Calculated properties

| crystal | space group | case | functional | remark | K_0 [GPa] | observed |
|---|---|---|---|---|---|---|
| cubic Pb₂RuLi | Fm3̄m | - | GGA-PBEsol | - | 90 | - |
| orthorhombic Li₂HSeCl | Imma | - | GGA-PBE | - | 13 | - |
| tetragonal HfTiCN | I4̄m2 | - | SevenNet-0 (machine-learned potential) | - | 267 | - |
| anatase (titanium dioxide) | - | - | GFN1-xTB (tight binding) | - | 126 | bulk modulus = 190 GPa (anatase, 298 K, isothermal) |
| LaIn3 | Pm-3m | - | r²SCAN | - | 55 | - |
| β-HgS | F-43m | - | optB88-vdW | - | 51 | HgS (cinnabar, P3121): bulk modulus = 19.4 GPa (powder, compressibility data) |
| rhombohedral Al₃Ni₂Co₂ | R3̄m | - | MEAM (force field) | - | 148 | - |
| TaNb | Cmmm | - | GGA-PBEsol | - | 194 | - |
| cubic CuNa₃I₄ | P4̄3m | - | GGA-PBE | - | 14 | - |
| hexagonal Ni₃LaB₂ | P6/mmm | - | MACE-MPA-0 (machine-learned potential) | - | 179 | - |
| cubic NiMn₃ | Pm3̄m | - | GGA-PBEsol | doubtful | 297 | - |
| fluorite-type cobalt disilicide | Fm3̄m | - | GGA-PBEsol | - | 195 | CoSi2 (Fm-3m): bulk modulus = 158 GPa (298 K, 660 A film on Si(100), from fitted C11 and C12, Brillouin scattering) |
| Ni2Cu3 | C2/m | - | MACE-MPA-0 (machine-learned potential) | - | 150 | - |
| trigonal AlGaY₆N₈ | P3m1 | - | MACE-MPA-0 (machine-learned potential) | - | 99 | - |
| trigonal Al₂Ga₃InN₆ | P3m1 | - | PET-OMAD-S (machine-learned potential) | - | 174 | - |
| orthorhombic Ni₅PtSi₃ | Amm2 | - | PET-OMat-S (machine-learned potential) | doubtful: it relaxed to a cell whose proportions differ from the given one's by over 8% | 188 | - |
| SnGeSiN4 | Pm | - | PET-OMat-S+D3(BJ) (machine-learned potential) | - | 122 | - |
| tetragonal PbYPSe | P4/mmm | using the YPbPS cell parameters | MACE-MPA-0 (machine-learned potential) | - | 79 | - |
| rhombohedral TaZrCSi | R3m | - | MACE-MPA-0 (machine-learned potential) | - | 130 | - |
| triclinic Cu₂LiNaO₄ | P1̄ | - | GGA-PBE | - | 69 | - |
| trigonal Ga₃InTeSe₃ | P3m1 | - | PBE+D3(BJ) | - | 28 | - |
| monoclinic Zn₂CdMgO₄ | Cm | - | MACE-MPA-0 (machine-learned potential) | - | 106 | - |
| tetragonal TaZrBa₂O₆ | P4/mmm | - | MACE-MPA-0 (machine-learned potential) | - | 152 | - |
| layered hexagonal aluminum nitride | - | - | GGA-PBEsol | - | 215 | AlN (wurtzite, P63mc): bulk modulus = 208 GPa (powder, high-pressure XRD) |
| trigonal AlGaInP₃ | P3m1 | - | GFN1-xTB (tight binding) | - | 71 | - |
| tetragonal ScInN₂ | P4̄m2 | - | PET-OMAD-S (machine-learned potential) | - | 136 | - |
| HfTaSi2 | P4/mmm | - | r²SCAN | - | 145 | - |
| cubic Cd₂Mg | Fd3̄m | - | r²SCAN | - | 57 | - |
| Pb3Si3N8 | P-6 | - | PET-OMat-S (machine-learned potential) | - | 98 | - |
| trigonal tellurium | - | - | GGA-PBEsol | - | 49 | bulk modulus = 23 GPa (298 K) |
| 6H-SiC | P63mc | started as P63mc | DFT-LDA | - | 228 | bulk modulus = 222 GPa (6H, ceramic, representative of fully dense polycrystal) |
| monoclinic MoW₂VSi₈ | P2/m | - | PET-MAD-S 1.6 (machine-learned potential) | - | 194 | - |